According to r2SCAN+SOC, C11b PdTi2 has a volume of 15.9 Å^3/atom. Experiment gives PdTi2 (I4/mmm) a volume of 16.00 Å³/atom (diffraction).

At the DFT (PBEsol) level, Cu3P (tricopper phosphide) (Pm-3m) shows a volume of 20.0 Å^3/atom. In experiments on Cu3P (P63cm), the volume is 12.48 Å³/atom (diffraction).

According to PET-OMAD-S (machine-learned potential), strontium zinc aluminum germanide (SrZn2AlGe) (I4mm) has a volume of 19.9 Å^3/atom.

At the DFT (PBEsol) level, GeSi2N4 (Fd-3m) (at 7.5 GPa) shows a volume of 8.6 Å^3/atom.

According to DFT (LDA), rubidium magnesium chloride (Rb2MgCl4) (I4/mmm) has a volume of 27.2 Å^3/atom.

At the MACE-MPA-0 (machine-learned potential) level, ZrGeO4 (zirconium orthogermanate) (Cmmm) (-0.75% (001) biaxial strain) shows a volume of 11.4 Å^3/atom. Measurements on unstrained ZrGeO4 (I41/a) find a volume of 10.41 Å³/atom (diffraction).

At the DFT (LDA) level, CoPtCu intermetallic (P4/nmm) shows a volume of 12.0 Å^3/atom.

According to r2SCAN+D3(BJ), potassium palladium sulfide (K2PdS2) (Immm) has a volume of 23.5 Å^3/atom.

At the DFT (PBEsol) level, Al2Y intermetallic (I4/mmm) shows a volume of 20.5 Å^3/atom.

According to DFT (r2SCAN), FeAu2Rh intermetallic (I-4m2) (at a pressure of 4 GPa) has a volume of 15.0 Å^3/atom.

According to PET-OMAD-S (machine-learned potential), scandium aluminum nitride (ScAlN2) (R3m) has a volume of 12.3 Å^3/atom.

At the hybrid DFT (HSE06) level, Zr3HfCN3 (Pm-3m) shows a volume of 12.0 Å^3/atom.

At the hybrid DFT (HSE06) level, barium strontium calcium oxide (Ba2Sr2CaO5) (Cm) shows a volume of 18.1 Å^3/atom.

At the DFT (LDA) level, NiTe (nickel monotelluride) (R-3m) (under uniaxial strain of +2% in the [1-100] direction) shows a volume of 20.1 Å^3/atom. Measurements on unstrained NiTe (P63/mmc) find a volume of 18.15 Å³/atom (diffraction).

At the DFT (LDA) level, Y4N2Br3Cl3 (Cm) shows a volume of 22.4 Å^3/atom.

At the rigid-ion Morse (force field) level, Sr2GeO4 (I4/mmm) (+1% biaxial strain in the (001) plane) shows a volume of 13.3 Å^3/atom.

According to PET-OMat-S (machine-learned potential), rock-salt tantalum(IV) carbide (-0.5% (110) biaxial strain) has a volume of 11.2 Å^3/atom. When unstrained TaC (Fm-3m) is measured, the volume is 11.04 Å³/atom (diffraction).

According to DFT (r2SCAN), BiSbV2O8 (P2) has a volume of 16.1 Å^3/atom.

According to PET-OMat-S (machine-learned potential), In2Ag2Se3S (Pm) (under uniaxial strain of -1% in the [010] direction) has a volume of 28.3 Å^3/atom.

At the DFT (r2SCAN) level, NiB (nickel monoboride) (C2/m) shows a volume of 8.7 Å^3/atom. Measurements on NiB (Cmcm) find a volume of 8.02 Å³/atom (diffraction).

According to PBEsol+D3, K2HOCl (P2_1/m) (under uniaxial strain of +2% in the [001] direction) has a volume of 20.0 Å^3/atom.

At the PET-OMAD-S (machine-learned potential) level, In3GaAlSb5 (R3m) shows a volume of 32.2 Å^3/atom.

According to hybrid DFT (HSE06), yttrium silver arsenide (YAgAs) (P6_3/mmc) has a volume of 20.9 Å^3/atom.

According to DFT (PBEsol), sodium actinium yttrium sulfide (Na2AcYS4) (P2/m) (at a pressure of 3 GPa) has a volume of 22.9 Å^3/atom.